First-principles data

Task: estimate the DFT-LDA result for neutral V_Sb (site 1 of 3) in Ca2Pd3AgSb4 (space group P-4m2) (periodic cell with 30 atoms).
Answer: DOS within ~0.4 eV of EF 0.438 states/eV per atom

Task: estimate the r²SCAN result for CdPbS2 (space group P4/mmm).
Answer: DOS within ~0.4 eV of EF 0.110 states/eV per atom

Q: What does rev-vdW-DF2 give for neutral V_Sn in Y3RuAl3Sn2 (space group P31m) (periodic cell with 27 atoms)?
A: The DOS within ~0.4 eV of EF is 0.442 states/eV per atom.

Q: What does HSE give for W_Sn (10-fold site) in Pt2Sn3 (space group P63/mmc) (with 5.56% tungsten)?
A: The DOS within ~0.4 eV of EF is 0.294 states/eV per atom.

Task: estimate the DFT-LDA result for FeGe2 (space group I4/mcm).
Answer: DOS within ~0.4 eV of EF 0.632 states/eV per atom, spin polarisation near the Fermi level -31.14 % and maximum atom-resolved spin moment 1.142 μ_B
Experimentally, it has an ordered moment of 1.2 μB (for Fe).

Task: estimate the GGA-PBEsol result for Li_Fe in FeIn2Se4 (space group I-42m) (1/5 substitution).
Answer: DOS within ~0.4 eV of EF 0.295 states/eV per atom, spin polarisation near the Fermi level -82.37 %, net magnetic moment of the simulation cell (spin only) 17 μ_B and maximum atom-resolved spin moment 3.263 μ_B

Task: estimate the r2SCAN+SOC result for Ir_Ti in TiSi2 (space group P3212) (1/9 substitution).
Answer: DOS within ~0.4 eV of EF 0.337 states/eV per atom

Task: estimate the DFT-LDA result for neutral Al_Nb (site 2 of 2) in Ti3Nb2Ru6Al (space group Pmm2) (periodic cell with 24 atoms).
Answer: DOS within ~0.4 eV of EF 0.302 states/eV per atom

Q: What does HSE give for GdTi2Ir2 (space group Fmmm)?
A: The DOS within ~0.4 eV of EF is 0.556 states/eV per atom, the spin polarisation near the Fermi level is 9.89 % and the maximum atom-resolved spin moment is 7.339 μ_B.

Task: estimate the MVS result for neutral V_Sc in Sc2Ir5B2Si (space group P4/mbm) (periodic cell with 40 atoms).
Answer: DOS within ~0.4 eV of EF 0.243 states/eV per atom

Q: What does mBEEF give for a neutral Ge vacancy (next to 4 Ta, 4 V and 1 Zr) in ZrTaV2Ge2 (space group P4mm) (24-atom cell)?
A: The DOS within ~0.4 eV of EF is 0.592 states/eV per atom.

Task: estimate the GGA-PBEsol result for neutral O_i in Ni5O8 (space group R-3m) (periodic cell with 26 atoms) (remark: doubtful: the cells may be in different spin or electronic states, so their differences needn't come from the stated change).
Answer: DOS within ~0.4 eV of EF 0.427 states/eV per atom, spin polarisation near the Fermi level 8.38 % and maximum atom-resolved spin moment 1.398 μ_B